Simulation summary

Experiment gives MgSiO3 (Pbca) a volume of 10.39 Å³/atom (diffraction). When CaIrO3-type magnesium metasilicate is calculated with r²SCAN, the volume per atom is 8.1 A^3/atom.
We ran GGA-PBEsol on Ag3Au (C2/m) and found that its volume per atom is 16.7 A^3/atom.
When C2Hf4N3Nb (Cm) is calculated with PET-MAD-S 1.6 (machine-learned potential), the volume per atom is 11.8 A^3/atom.
We ran PET-OMat-S (machine-learned potential) on CuRuZn2 (Fm-3m) and found that its volume per atom is 13.4 A^3/atom.